GaPtRh (Pnma) was studied in r2SCAN meta-GGA, where its incompressibility equals 224 GPa.

ZrTe$_2$O$_8$ (C2/c) was studied in r2SCAN meta-GGA, where its incompressibility equals 155 GPa.

beryllium aluminate (Pmma) was studied in r2SCAN meta-GGA, where its incompressibility equals 226 GPa. In experiments on BeAl2O4 (chrysoberyl), the bulk modulus is 242 GPa (single crystal, isothermal, K' assumed 4, diamond anvil cell XRD).

Within r2SCAN meta-GGA, indium monotelluride (P6$_3$/mmc) is found to have an incompressibility of 16 GPa. In experiments on InTe (I4/mcm), the bulk modulus is 28.7 GPa (high-pressure diffraction).